{"formula": "tetragonal YFe2GeSi", "sg": "I4mm, #107", "case": "-0.75% biaxial strain in the (001) plane", "xc": "PBEsol+DMFT", "long-time d-shell moment in the paramagnet (maximum over sites) [μB]": 0.499, "max. d-shell μ_inst [μB]": 1.769, "mass enhancement factor": 1.555}
{"formula": "orthorhombic Sc9Hf2Zr", "sg": "Immm, #71", "xc": "HSE06 hybrid DFT", "electronic DOS in a window of about ±0.4 eV centered on the Fermi energy [states/eV per atom]": 1.246, "Sc3Zr–Sc3Hf mixing energy (I4/mmm endmembers as reference) [meV per atom]": 0.479}
{"formula": "AgSb3O6", "sg": "P2/m", "xc": "DD-RSH-CAM", "calculated Eg^dir [eV]": 2.776}
{"formula": "orthorhombic Cu2GeSTe2", "sg": "Imm2, #44", "xc": "PET-OMat-S (machine-learned potential)", "ΔEf [eV per atom]": -0.15}
{"formula": "tetragonal AgCd2InSe4", "sg": "I-42m, #121", "xc": "rSCAN", "remark": "doubtful: it includes the strain energy of another functional's geometry", "ΔEf [eV per atom]": -0.64}
{"formula": "2H-InAs", "case": "+2% uniaxial strain along [11-20], other dimensions held", "xc": "DFT (PBEsol)", "remark": "without LO-TO splitting", "maximum zone-center phonon frequency (no LO-TO splitting) [cm-1]": 207, "measured": "InAs (P63mc): highest zone-centre phonon = 217.2 cm⁻¹ (nanostructure, 78 K, Raman scattering)"}
{"formula": "SrMg2H6", "sg": "P4/mmm", "xc": "r2SCAN meta-GGA", "a-axis lattice constant [Å]": 3.782, "unit-cell edge length c [Å]": 7.983, "volumetric mass density [g cm⁻³]": 2.069, "average nearest-neighbor distance [Å]": 1.994, "min. Sr–1NN distance [Å]": 2.547, "distance from Sr to its farthest first-shell neighbor [Å]": 2.674}
{"formula": "tetragonal LaRu2Si2B", "sg": "P4/mmm, #123", "case": "on the lattice of LaRu2Al2B", "xc": "HSE06 hybrid DFT", "calculated VBM–CBM gap [eV]": 0.00}
{"formula": "orthorhombic Au3Ag", "sg": "Pmm2, #25", "case": "at 3 GPa", "xc": "EAM (force field)", "cell volume per atom [A^3/atom]": 16.6}
{"formula": "trigonal TiP2O6F2", "sg": "P-3m1, #164", "case": "+1.5% biaxial strain in the (0001) plane, other dimensions held", "xc": "DD-RSH-CAM", "calculated VBM–CBM gap [eV]": 6.55}
{"formula": "tetragonal ordered In0.5Ga0.5Se", "sg": "I4/mcm, #140", "case": "on the lattice of InGaTe2", "xc": "r2SCAN meta-GGA", "calculated Eg^dir [eV]": 0.555}
{"formula": "orthorhombic Y2Ru2Zn", "sg": "Immm, #71", "case": "+1.2% shear strain between [010] and [100]", "xc": "r2SCAN-L", "electronic DOS in a window of about ±0.2 eV centered on the Fermi energy [states/eV per atom]": 0.858}
{"formula": "orthorhombic LaRuC2", "sg": "Cmcm, #63", "xc": "PET-OMat-S (machine-learned potential)", "remark": "without LO-TO splitting", "maximum zone-center phonon frequency (no LO-TO splitting) [cm-1]": 1256}
{"formula": "tetragonal Ta8Au", "sg": "I4/mmm, #139", "xc": "PET-OMat-S (machine-learned potential)", "remark": "without LO-TO splitting", "maximum zone-center phonon frequency (no LO-TO splitting) [cm-1]": 170}
{"formula": "2H-WS2", "case": "+2.4% shear strain between [0001] and [11-20]", "xc": "GFN1-xTB (tight binding)", "remark": "doubtful: it relaxed to a cell whose proportions differ from the given one's by over 8%", "calculated Eg^dir [eV]": 2.150, "measured": "unstrained WS2 (P63/mmc): smallest direct gap = 1.98 eV (300 K, A exciton transition energy, exciton binding not added)"}
{"formula": "monoclinic Sc2TaC2", "sg": "C2/c, #15", "xc": "r2SCAN meta-GGA", "volumetric mass density [g cm⁻³]": 6.725, "average nearest-neighbor distance [Å]": 2.179, "a-axis lattice constant [Å]": 5.586, "b-axis lattice constant [Å]": 9.774, "unit-cell edge length c [Å]": 5.602, "conventional unit cell angle β [°]": 107.8}
{"formula": "hexagonal BeZn2OTe2", "sg": "P6_3mc, #186", "xc": "HSE06 hybrid DFT", "ΔEf [eV per atom]": -0.76}
{"formula": "tetragonal Na2ZnSiTe4", "sg": "I-4, #82", "xc": "DSH", "calculated VBM–CBM gap [eV]": 2.80}
{"formula": "orthorhombic NiGe2", "sg": "Pnnm, #58", "xc": "SG4", "cell volume per atom [A^3/atom]": 15.0}
{"formula": "half-Heusler VFeSb", "xc": "PBEsol0", "calculated VBM–CBM gap [eV]": 2.07}
{"formula": "tetragonal MgGa2Te4", "sg": "I-4, #82", "xc": "MS1", "calculated VBM–CBM gap [eV]": 1.82}
{"formula": "monoclinic Th4Si3GeSe4", "sg": "C2/m, #12", "xc": "r2SCAN meta-GGA", "ΔEf [eV per atom]": -1.38}
{"formula": "orthorhombic InGaPSb", "sg": "Pmm2, #25", "xc": "HSE06 hybrid DFT", "cell volume per atom [A^3/atom]": 27.1}
{"formula": "tetragonal ordered Mg0.5Zn0.5S", "sg": "I-42d, #122", "case": "at 2 GPa", "xc": "r2SCAN meta-GGA", "a-axis lattice constant [Å]": 5.488, "unit-cell edge length c [Å]": 10.90, "volumetric mass density [g cm⁻³]": 3.111, "average nearest-neighbor distance [Å]": 2.348, "min. Zn–1NN distance [Å]": 2.324, "distance from Zn to its farthest first-shell neighbor [Å]": 2.324}
{"formula": "monoclinic SnSe", "sg": "P2_1/m, #11", "case": "at 1.5 GPa", "xc": "DFT (PBEsol)", "remark": "without LO-TO splitting", "maximum zone-center phonon frequency (no LO-TO splitting) [cm-1]": 169}
{"formula": "tetragonal ordered MgS0.5Se0.5", "sg": "P-4m2, #115", "case": "-2.4% uniaxial strain along [001]", "xc": "DFT-LDA", "strain energy [meV per atom]": 1.015, "uniaxial stress (tension positive) [GPa]": -0.535}
{"formula": "Ga2B2As3Sb", "sg": "R3m", "xc": "vdW-DF2", "cell volume per atom [A^3/atom]": 21.5}
{"formula": "tetragonal LiBaTlSb2", "sg": "I-4m2, #119", "xc": "DFT (PBEsol)", "cell volume per atom [A^3/atom]": 30.0}
{"formula": "orthorhombic CrMo2Ru6Si3", "sg": "Immm, #71", "xc": "SevenNet-0 (machine-learned potential)", "lowest ω_opt(Γ) (< 0 if imaginary) [cm-1]": 20.31}
{"formula": "orthorhombic HfZrSi", "sg": "Ima2, #46", "xc": "DFT (PBEsol)", "electronic DOS in a window of about ±0.4 eV centered on the Fermi energy [states/eV per atom]": 0.519, "frequency of the highest optical mode at Γ in the computed cell [cm-1]": 348.7, "Hf2Si–Zr2Si mixing energy (I4/mcm endmembers as reference) [meV per atom]": 2.459}
{"formula": "trigonal WTaN2", "sg": "P3m1, #156", "xc": "HSE06 hybrid DFT", "cell volume per atom [A^3/atom]": 12.3}
{"formula": "orthorhombic HfSn2GeO8", "sg": "Immm, #71", "xc": "DFT (PBEsol)", "calculated VBM–CBM gap [eV]": 1.44}